Simulation summary

A free-standing 0.78 nm thick (111) film of ruthenium aluminide (RuAl) (Pm-3m) (conduction along [10-1] at 300 K, 9 layers of atoms, each face ending in aluminum) was studied in PBEsol + non-self-consistent spin-orbit coupling on rescaled r²SCAN geometries (remark: not checked against measurements), where its width-normalized ballistic conductance at ΔEF = -0.2 eV equals 7.42 G₀/nm, its width-normalized ballistic conductance at ΔEF = -0.1 eV equals 6.33 G₀/nm, its width-normalized ballistic conductance at ΔEF = +0.1 eV equals 5.16 G₀/nm and its width-normalized ballistic conductance at ΔEF = +0.2 eV equals 5.80 G₀/nm. The removal of one surface atom as ZnCl2(g) on amorphous InGaZnO4 with 12.0 HCl nm⁻² adsorbed on the clean surface (in-plane supercell area: 1.16 nm2) was studied in rev-vdW-DF2//r²SCAN+rVV10 (remark: not checked against measurements; a rebuilt layer, which a real surface needn't reach; an upper bound; one patch of a glass that a learned potential made), where its E_removal (easiest site found, any ligands from the surface) equals 1.52 eV. an isolated pair of neutral Br and Y atoms (lowest electronic state found, spin-unrestricted) was studied in scalar-relativistic CCSD(T) (remark: less sure, as one determinant describes the pair poorly; unlike r2SCAN's), where its net number of unpaired spins at a separation of 1.2 Å equals 2. Gadolinium replacing hafnium in hafnium oxide (HfO2) (Pca21) was studied in r²SCAN, where its d_min(Gd–O), q = +1 equals 2.13 angstrom, its off-center distance of the Gd dopant, charge state +1 equals 0.25 angstrom, its d_min(Gd–O), q = 0 equals 2.17 angstrom and its off-center distance of the Gd dopant, charge state 0 equals 0.07 angstrom. Within optB88-vdW//rev-vdW-DF2, 1,3-cyclohexadiene on Ru(10-11) (1.59 nm² cell, chd: 1,3-cyclohexadiene) (remark: not checked against measurements; at best metastable in rev-vdW-DF2) is found to have a mean energy of adsorption per adsorbed species at 0.6 nm⁻² (more negative = stronger binding, zero = unbound) of -2.54 eV and a mean energy of adsorption per adsorbed species at 2.5 nm⁻² (more negative = stronger binding, zero = unbound) of -2.55 eV. the H-loss channel forming HfHF⁻ in DEA to gaseous HfH2F was studied in ωB97M-V//ωB97X-D3(BJ) (remark: not checked against measurements; a structure keeps a stray imaginary mode), where its thermodynamic energy threshold E_thr at 0 K equals 2.50 eV. LuOs3B2 (P6/mmm) was studied in r²SCAN, where its unit-cell parameter a equals 5.490 angstrom and its unit cell dimension c equals 3.012 angstrom. Experiment gives it a = 5.456, c = 3.064 Å (polycrystal, powder XRD). a near-interface Si vacancy in Si4O5N2/Si(001) (0.6 Å into the Si from interface 2, at a site bonded to 2 O + 2 Si, Fermi level at the VBM of Si, against Si) was studied in HISS (remark: one site in one model; includes a wider rearrangement of the stack; not checked against measurements), where its defect formation energy in charge state +2 equals 3.68 eV and its defect formation energy in charge state 0 equals 3.51 eV. the fcc Cu Σ27(115)[1-10] symmetric tilt grain boundary with a solute Ag atom (on the Cu site under the strongest compression, 1 solute/1.00 nm²) was studied in r²SCAN (remark: this method missed its lab check), where its E_seg vs. substitutional solute in bulk Cu (E_seg < 0: segregation favored) equals 0.22 eV. Within r²SCAN+rVV10, mixed H/I-terminated Si(100)-(2×1), made from the one-H-per-dimer-atom surface by replacing 1.7 H per nm² with I (in-plane supercell area: 1.18 nm2) (remark: from a provisional projection) is found to have a back-bond strength as mean ICOHP before modification, Si–Si bonds that stay intact at surface Si bonding to 1 added I of -5.35 eV and a mean ICOHP of the intact Si–Si back bonds after modification, for surface Si bonded to 1 added I of -5.32 eV. Within HSE06-D3(BJ)//r²SCAN+rVV10, ethanol adsorbed on amorphous MoO3 with 4.1 OH per nm² (a model of molybdenum's native oxide) (1.46 nm² cell) (remark: not checked against measurements; one patch of a glass that a learned potential made) is found to have a molecular adsorption energy (negative if bound) of -1.07 eV. Within scalar-relativistic Hartree-Fock, an isolated neutral Ni–Os atom pair (lowest-energy state found, separate α and β spatial orbitals) (remark: unlike r2SCAN's) is found to have a net number of unpaired spins at a separation of 2 Å of 6. oxidation by aqueous HO2⁻ of the Ge–Ge bond in germanium modeled as a Ge(GeH3)F2–GeH3 cluster (3 additional explicit water molecules, 1 M etchant, stepwise oxidation) was studied in r²SCAN-D4/SMD//B3LYP-D4 (remark: this method missed its lab check; the change with temperature is unreliable; ωB97M-V's barriers for Ge and SiGe are far above those from measured etch rates), where its per-bond log10 TST rate (rate in s⁻¹) for 1 M etchant at T = 80 °C equals 5.7. Within RPBE on rescaled r²SCAN geometries, a free-standing 0.96 nm diameter [110] nanowire of niobium arsenide (NbAs) (I41md) (20-atom Nb10As10 repeat unit) (remark: not checked against measurements; partly reconstructed from the ideal cut) is found to have a per-atom excess energy E_exc vs. bulk (0 K) of 0.697 eV/atom and a (E − E_bulk)/A at 0 K (A the nominal surface area) of 1.49 J m-2. Within r²SCAN, an In atom (bonded to 6 O; 4.00 Å from the defect) at interstitial H (charge -1; as H on metal; nearest metals Zn at 1.6 Å, In at 1.8 Å, In at 3.0 Å, Ga at 3.2 Å and In at 3.2 Å) in amorphous In-Ga-Zn oxide (In:Ga:Zn = 4:1:1) (remark: such values missed their lab check, which had only other elements; a learned potential made the glass; usually not the lowest form at this charge) is found to have a C_Q(¹¹⁵In) of -101 MHz and an EFG asymmetry parameter η of 0.86. Within RPBE, a Σ = 25 [11-2] symmetrical tilt boundary with a (534) boundary plane in b.c.c. niobium (remark: the same calculation in r2SCAN missed its lab check; may depend on the cell's size) is found to have a GB energy of 1.012 J m-2. Within r²SCAN, the coherent twin boundary on (111) in BAs (F-43m) (a rotation twin) (remark: not checked against measurements) is found to have a fault energy per unit area of 15.9 mJ/m² and an unrelaxed fault energy of 20.8 mJ/m². Within rev-vdW-DF2, EtOH adsorbed on bare cubic TaN(100), distorted (molecularly adsorbed at 0.65 per nm²) (remark: the thin slab distorts; the surface is metastable, as it has a lower form) is found to have a shortest bond length between an O atom of the adsorbate and an Ta atom of the surface of 2.23 angstrom. HfO2:Si (Pca2₁, Si on 6.25% of cation sites) ((001)-oriented film at 0% biaxial strain, single Hf30Si2O64 special quasirandom structure) was studied in r²SCAN+rVV10 (remark: not checked against measurements), where its orientationally averaged static dielectric constant, clamped cell equals 23.4, its clamped out-of-plane dielectric constant of the film (static) equals 25.9, its tr(ε∞)/3 equals 4.64, its ε11^S (static, a = long axis) equals 18.4, its constant-strain static dielectric constant, b-axis component equals 26.0 and its εc at fixed strain (static, polar axis) equals 25.9. Within r²SCAN, an O atom (bonded to 1 Ga and 3 Zn; to 2 Ga and 2 Zn without the defect; 1.98 Å from the defect) at interstitial H (charge +1; as a hydroxyl; nearest metals Zn at 2.3 Å, Zn at 2.4 Å, Ga at 2.5 Å, In at 2.9 Å and In at 2.9 Å) in amorphous In-Ga-Zn oxide (In:Ga:Zn = 2:1:3) (remark: such values missed their lab check; a learned potential made the glass) is found to have a ¹⁷O quadrupole coupling C_Q (eQV_zz/h) of -4.36 MHz and an EFG asymmetry parameter η of 0.50. Within PBEsol ΔSCF on r²SCAN+rVV10 geometries, a surface Ni atom (bonded to 6 Al and 4 Ni, and to Ga of the adsorbate; 0.2 Å below the adsorbate-free surface's top heavy atom) beside reacted GaCl3 (split into Cl2Ga (on Al and Ni) and Cl (on Al and Ni)) on clean (110) surface of NiAl (1.08 nm⁻² coverage) (remark: its lab check passed, but had no case like this; other products may be lower) is found to have a Ni 2p3/2 BE (vs. EF, one-point calibration to experiment) of 853.09 eV and a binding energy offset of the nickel 2p3/2 photoemission peak from the substrate's own peak of 0.22 eV. A molybdenum interstitial defect in m-zirconia was studied in r²SCAN, where its d_min(Mo–O), q = +6 equals 1.83 angstrom, its d_min(Mo–O), q = +5 equals 1.89 angstrom, its d_min(Mo–O), q = +3 equals 2.04 angstrom, its d_min(Mo–O), q = +1 equals 2.10 angstrom and its d_min(Mo–O), q = 0 equals 2.11 angstrom. Within PBEsol + Landauer transport, the Mo-Mo contact between bcc (001) faces with interfacial Cl at 6.7 at/nm² (layers listed bottom to top, close-packed directions aligned) (remark: the same calculation in r2SCAN missed its lab check on sharp joins of pure metals; an idealized interface) is found to have a specific resistance of 1.19 fΩ m², a mean reflection coefficient for electrons of 60.4 % and a Landauer conductance divided by cross-sectional area of 0.5052 ×10¹⁵ S/m². the reaction Ir(EtCp)(cod)* → Ir(cyclo[C(CHCH3)CHCHCHCH])(cod)* + H* on Ir(111) precovered with 0.6 (EtCp) per nm² (1.61 nm² cell, cod: 1,5-cyclooctadiene) was studied in r²SCAN+rVV10//rev-vdW-DF2 (remark: the same calculation in rev-vdW-DF2 missed its lab check on clean surfaces' barriers), where its reaction barrier measured from the adsorbed reactant equals 0.69 eV.